Computed values

r2SCAN meta-GGA predicts that Sr4Fe4O11 (P4/mmm) (remark: the magnetic order is undecided) has a net moment of 0.00 μB/atom. As measured, Pd2As (P-62m) has a density of 10.44 g/cm³ (β, Fe2P type (C22), X-ray density). r2SCAN meta-GGA gives beta-Pd2As a density of 10.19 g/cm³, an energy above competing phases of 14 meV/atom, a cohesive energy of 4.05 eV/atom and a states at Fermi level of 0.54 per eV per atom. In experiments on BaCu2SnSe4 (Ama2), the density is 5.555 g/cm³ (orthorhombic, calculated from X-ray cell). r2SCAN meta-GGA predicts that copper barium tin selenide (Ama2) has a density of 5.43 g/cm³, an energy above competing phases of -1 meV/atom and a cohesive energy of 3.78 eV/atom. r2SCAN meta-GGA predicts that Ba4Cu3ZrO9 (Pm-3n) has a density of 6.33 g/cm³, an energy above competing phases of 16 meV/atom and a cohesive energy of 5.36 eV/atom. In experiments on ScOF (P21/c), the volume is 11.46 Å³/atom (diffraction). r²SCAN+D4 predicts that scandium oxyfluoride (Cmcm) has a volume of 14.2 Å³/atom. DFT (PBE) gives perovskite gadolinium manganite a net moment of 0.60 μB/atom. r²SCAN+rVV10 gives PbTeS3 (Pnma) an energy of formation of -0.26 eV/atom. r2SCAN meta-GGA gives TiVMn (Imma) a net moment of 0.09 μB/atom. r2SCAN meta-GGA predicts that Sr3Pb2O7 (Cmc2_1) has an electronic permittivity by r2SCAN of 4.84. In the lab, MnO (fcc, Fm-3m) shows a Curie-Weiss temperature of -610 K. r²SCAN+U fit to orders gives zinc blende manganese monoxide (transition: Néel) a Curie-Weiss temperature by the fit to orders of -1130 K and a magnon bandwidth by the fit to orders of 54 meV. DFT (PBE) predicts that Ta5W4Os9Rh2 (I4/m) has a volume of 15.7 Å³/atom. DFT (PBE) gives Ti3Mo (Fm-3m) a largest atomic moment of 0.84 μB, a magnetisation of 0.36 T, a size of the spin polarisation at Fermi level of 11 % and a lead of parallel spins over the best other order of 8 meV per magnetic atom. DFT (PBE) predicts that GdPb3 (Pm-3m) has a largest atomic moment of 6.95 μB, a magnetisation of 0.00 T, a size of the spin polarisation at Fermi level of 0.0 % and a lead of parallel spins over the best other order of -13 meV per magnetic atom. r²SCAN+rVV10 gives CsRbBr (P3m1) a density of 2.65 g/cm³, a cohesive energy of 2.31 eV/atom and a states at Fermi level of 0.343 per eV per atom. r2SCAN meta-GGA predicts that BaTi2P2 (I4/mmm) has a volume of 22.2 Å³/atom. G0W0@r²SCAN predicts that K2TlAc3Se6 (C2/m) has a calculated excess of the least direct gap over the band gap by G0W0, before the exciton of 0.29 eV. HSE06 hybrid DFT predicts that cubic antiperovskite Mg3AsN has a calculated band gap of 2.31 eV. Measurements on CaO2 (I4/mmm) find a density of 3.23 g/cm³. r2SCAN meta-GGA gives calcium peroxide (Pna2_1) a density of 3.22 g/cm³, an energy above competing phases of -2 meV/atom and a cohesive energy of 4.75 eV/atom. vdW-DF3-opt2 predicts that RbKO (R-3m) has a volume of 25.6 Å³/atom. r²SCAN linear response, Monte Carlo predicts that LiNiS2 (I-42d) has a Néel temperature by linear response of 473 K. DFT (PBE) predicts that Sc3OsC4 (Immm) has an energy of formation of -0.44 eV/atom. r²SCAN+rVV10 predicts that Ca3CdS4 (Pm-3m) has a density of 3.38 g/cm³, an energy above competing phases of 29 meV/atom and a cohesive energy of 4.57 eV/atom. Experiment gives Co3O4 (Fd-3m) a formation enthalpy of -892 kJ/mol (cubic). r²SCAN+U gives tricobalt tetroxide (Fd-3m) an energy of formation of -1.31 eV/atom. HSE06 hybrid DFT predicts that NaSrP (P6_3/mmc) has a net moment of 0.00 μB/atom. HSE06 hybrid DFT gives CsCa(NO2)3 (R3) an energy of formation of -1.01 eV/atom. r2SCAN meta-GGA gives Eu2AlGe2 (P4/mbm) a largest atomic moment of 6.74 μB, a magnetisation of 0.00 T, a size of the spin polarisation at Fermi level of 0.0 % and a lead of parallel spins over the best other order of -17 meV per magnetic atom. HSE06 hybrid DFT predicts that CsNpO4 (P4/mmm) has a calculated band gap of 2.47 eV. r2SCAN meta-GGA gives Co3GaSn2 (P6/mmm) a volume of 16.3 Å³/atom. In experiments on ZrTiO4 (Pbcn), the formation enthalpy is -2024.1 kJ/mol (298 K). HSE06 hybrid DFT gives zirconium titanate (C2/m) an energy of formation of -3.35 eV/atom. r2SCAN meta-GGA gives Mn2GeN3 (Cmc2_1) a volume of 11.7 Å³/atom. r2SCAN meta-GGA gives PtSnTe (P2_13) an energy of formation of -0.55 eV/atom. r2SCAN meta-GGA predicts that Sr2GaRuO6 (P4/mmm) has a net moment of 0.00 μB/atom.